With r2SCAN+rVV10, we obtain for Ba₃H₂S₂Br₄ (R3m, #160) an E_form of -1.86 eV/atom.
With HSE06+D3, we obtain for InN₂H₅F₂ (Cm, #8) an E_form of -1.03 eV/atom.
With r²SCAN, we obtain for AuNaAs₂I₈ (C2, #5) a net spin moment of 0.00 Bohr magnetons per atom.
As measured, SnCuMg (F-43m) has a volume of 20.09 Å³/atom (diffraction). Calculations on half-Heusler SnCuMg with r²SCAN yield a V/N of 19.6 Å³/atom.
Calculations on AgCsI₂ (Cmcm, #63) with HSE yield a calculated smallest direct band-gap energy Eg,dir of 3.64 eV and a calculated electronic band gap Eg with SOC included of 3.17 eV.
Calculations on BiPdI (P213) with a learned potential, which relaxed it where DFT didn't yield a relaxed volume (MLIP only) of 26.33 Å³/atom, a formation energy ΔEf predicted by a machine-learned interatomic potential (MLIP) for its own relaxed structure of -0.195 eV/atom and an energy relative to competing phases after MLIP-only relaxation of 150 meV per atom.
Calculations on GaLiKCsF₆ (F4̄3m, #216) with PBEsol, of the electrons alone, at long wavelengths yield a refr. index of 1.533 and a double refraction of 0.000.
With r²SCAN, we obtain for NbLiTe₂ (P6₃/mmc, #194) a theoretical density of 6.42 g cm⁻³, a ΔE vs. competing phases of 23 meV per atom and an E_coh per atom of 3.91 eV/atom.
Measurements on Cu2BaS2 (α, Pnma) find a band gap of 2.3 eV. With HSE, we obtain for β-Cu₂BaS₂ a calculated electronic band gap of 1.45 eV.
With r²SCAN, we obtain for Li₃C (C2/m, #12) a theoretical density of 0.93 g cm⁻³, an E_coh per atom of 3.04 eV/atom and an electronic DOS g(EF) of 0.23 per eV per atom.
With r2SCAN+rVV10, we obtain for chalcopyrite ZnSiAs₂ a static dielectric constant of 12.5.
With r2SCAN+D4, we obtain for WSeBr₄ (I4, #79) an energy gain from the polar distortion of 152.5 meV per atom and a polarisation switching energy barrier Eb of 152.5 meV per atom.
With GGA-PBEsol, we obtain for PdCa₂ (P6̄2m, #189) (wavelength: 633, thickness: 10) a CIE 1976 a,b chroma of 14, a fraction of incident solar radiation absorbed by a flat surface of 39 %, a daylight transmittance at a film thickness of 10 nm of 45 %, a bandwidth of hyperbolic dispersion of 0.00 eV and a difference in %R between polarizations (λ = 633 nm) of 5 points.
Calculations on AlNaTe₂ (I4/mcm, #140) with r2SCAN+rVV10 (remark: without LO-TO splitting) yield a highest Γ-point phonon frequency of 346 cm^-1.
With r2SCAN+rVV10, we obtain for Y3RuI3 (P21/m) a plasma frequency maximized over polarization directions of 1.32 eV and a middle plasma frequency divided by the lowest of 1.2.
With r²SCAN, we obtain for TaYN₂ (P6₃/mmc, #194) an E_form of -1.64 eV/atom.